First-principles data

YBiO2I2, Te dopant on an I site (Te_I) (next to 1 Bi, 4 I, 4 O and 4 Y) in a sheet, sublattice concentration 1/8 by WC (remark: doubtful) → calculated widest gap near the Fermi level 1.455 eV
Bi2Se3O10 (space group C2/c, no. 15) by mBEEF → calculated widest gap near the Fermi level 4.021 eV, calculated gap between filled and empty levels 4.021 eV
HfSn2GeO8 (space group Cmmm, no. 65) by DFT-HSE06 → calculated widest gap near the Fermi level 3.659 eV, calculated gap between filled and empty levels 3.659 eV
Ag2GeSTe2 (space group Cm, no. 8), Zn dopant on an Ag site (Zn_Ag), sublattice concentration 1/12 by DFT-HSE06 → calculated widest gap near the Fermi level 0.302 eV, calculated gap between filled and empty levels 0.000 eV
MgCN2 (space group R-3m), Ge substituting for N, 1 in 32 by DSH (remark: doubtful) → calculated widest gap near the Fermi level 2.363 eV
InS, Ge substituting for In in a sheet, 1 in 18 by PBEsol+D3(BJ) → calculated widest gap near the Fermi level 1.315 eV, calculated gap between filled and empty levels 0.000 eV
Cd3Hg4Te7 (space group Cm, no. 8), Ag dopant on a Hg site (Ag_Hg) (site 2 of 4), sublattice concentration 1/8 by DFT-HSE06 → calculated widest gap near the Fermi level 0.451 eV, calculated gap between filled and empty levels 0.000 eV
K2CdPbO4 (space group P2/m, no. 10), neutral Pb monovacancy (V_Pb), 32-atom host supercell by DD-RSH-CAM (remark: doubtful) → calculated widest gap near the Fermi level 1.664 eV
Mg2CdZnO4 (space group P-4m2, no. 115), Ga dopant on a Zn site (Ga_Zn), sublattice concentration 1/8 by DFT-HSE06 → calculated widest gap near the Fermi level 2.748 eV, calculated gap between filled and empty levels 0.000 eV
MgZnO2 (space group Pm) by DFT-r2SCAN → calculated widest gap near the Fermi level 2.498 eV, calculated gap between filled and empty levels 2.498 eV; vs experimental value: MgZnO2 (alloy, P63mc): band gap = 4.5 eV (film)
Hg2Zn2S3Se (space group Pm), neutral Hg-on-Zn antisite (next to 2 S and 2 Se), 32-atom cell by DFT-HSE06 → calculated widest gap near the Fermi level 1.180 eV, calculated gap between filled and empty levels 1.180 eV
wolframite-type ScTaO4 by r²SCAN+D3(BJ) → calculated widest gap near the Fermi level 4.698 eV, calculated gap between filled and empty levels 4.698 eV